{"compound": "C15 Ir2Gd", "method": "DFT-r2SCAN", "volumetric mass density [g/cm^3]": 16.62, "E_compound − E_competing phases [meV per atom]": -170, "cohesive energy (E_coh) [eV per atom]": 6.92, "DOS at EF [per eV per atom]": 0.45}
{"compound": "TlPaF6", "space_group": "R-3m", "method": "DFT-r2SCAN", "volumetric mass density [g/cm^3]": 6.10, "E_compound − E_competing phases [meV per atom]": 28, "cohesive energy (E_coh) [eV per atom]": 5.24}
{"compound": "SeOBr2", "space_group": "C2/c", "expt.": "SeOBr2 (phase not stated): density 3.38 g/cm³ (298 K)", "method": "r²SCAN+D4", "volumetric mass density [g/cm^3]": 3.81, "E_compound − E_competing phases [meV per atom]": 14}
{"compound": "Na3NCl6", "space_group": "P-1", "system": "start: HSE06", "method": "GW (G0W0@HSE06)", "computed VBM–CBM gap [eV]": 6.54}
{"compound": "Al2BaSi2", "space_group": "P-3m1", "method": "DFT-PBE", "formation energy per atom [eV per atom]": -0.28}
{"compound": "NdLi", "space_group": "Pm-3m", "method": "DFT-r2SCAN", "remark": "4f moments left out", "maximum atomic magnetic moment μ_max [Bohr magnetons]": 0.22, "magnetization [T]": 0.11, "spin polarization ratio at the Fermi energy (absolute value) [%]": 5, "energy gain of the FM state over the most stable alternative spin configuration [meV per magnetic atom]": 11.9}
{"compound": "triclinic FeVO4", "space_group": "P-1", "expt.": "bulk modulus 80 GPa (give or take 4, by x-ray diffraction under pressure, on a single crystal)", "method": "r²SCAN+U", "compression modulus [GPa]": 97}
{"compound": "LaBS3", "space_group": "Pna21", "method": "DFT-PBE", "magnetization M [Bohr magnetons per atom]": 0.00}
{"compound": "ZnLiN", "space_group": "F-43m", "expt.": "band gap 1.98 eV (photoacoustic spectroscopy)", "method": "QSGW with the vertex", "quasiparticle band gap from QSGW including vertex corrections [eV]": 2.45, "minimum vertical gap Eg,dir at the vertex-corrected QSGW level [eV]": 2.45}
{"compound": "Sr2Sn", "space_group": "Fm-3m", "expt.": "Sr2Sn (NiSiTi type, Pnma): density 4.29 g/cm³ (X-ray diffraction)", "method": "DFT-r2SCAN", "volumetric mass density [g/cm^3]": 3.80, "E_compound − E_competing phases [meV per atom]": 16, "cohesive energy (E_coh) [eV per atom]": 3.02}
{"compound": "WHf3N3", "space_group": "P4/nmm", "method": "DFT-r2SCAN", "volumetric mass density [g/cm^3]": 14.69, "cohesive energy (E_coh) [eV per atom]": 7.54, "DOS at EF [per eV per atom]": 0.21}
{"compound": "Ir3Fe", "space_group": "I4/mmm", "method": "DFT-r2SCAN", "cell volume per atom [Å^3/atom]": 13.8}